Simulation summary

According to PET-OMAD-S (machine-learned potential), K2CuSb in No. 63 has an energy of formation of -0.3 eV per atom.
At the DFT (LDA) level, LaSi2NbO8 in I-4m2 shows a calculated smallest direct gap of 2.453 eV.
At the GFN1-xTB (tight binding) level, hexagonal close-packed Ir shows a volume of 15 Å³ per atom. Measurements on Ir (Fm-3m) find a volume of 14.15 Å³/atom (diffraction).
According to DFT (PBE), fluorite-type PtSn2 has a density of 10.20 g/cm³, a mean distance to the nearest neighbour of 2.838 Å, a lattice constant a of 6.555 Å and a mean distance from the Pt site to its 8 nearest neighbours of 2.838 Å. As measured, it has a = 6.43 Å (fluorite type (C1), 298 K).
According to PBE+D3, Ag4CTe6O in No. 189 (on the lattice of Li4CTe6O) has a density of states within about 0.4 eV of the Fermi level of 0.451 states/eV per atom.
At the DFT (PBE) level, fluorite-type PtAl2 in Fm-3m shows a density of states within about 0.2 eV of the Fermi level of 0.397 states/eV per atom, a mean Fermi velocity of 9.954 10⁵ m/s, a shear modulus (Hill average) of 38.43 GPa, a Young's modulus (Hill average) of 104.9 GPa, an elastic constant C11 of 170.8 GPa and an elastic constant C12 of 107.9 GPa.
According to SevenNet-0 (machine-learned potential), Zr10Al3As3 in P-62m has a shear modulus (Hill average) of 26.34 GPa, a Young's modulus (Hill average) of 72.91 GPa, an elastic constant C11 of 153.8 GPa, an elastic constant C12 of 105.4 GPa, an elastic constant C13 of 76.18 GPa and an elastic constant C33 of 130.2 GPa.
At the rev-vdW-DF2 level, Sn3CdSe4 in No. 12 shows a density of states within about 0.4 eV of the Fermi level of 0.085 states/eV per atom.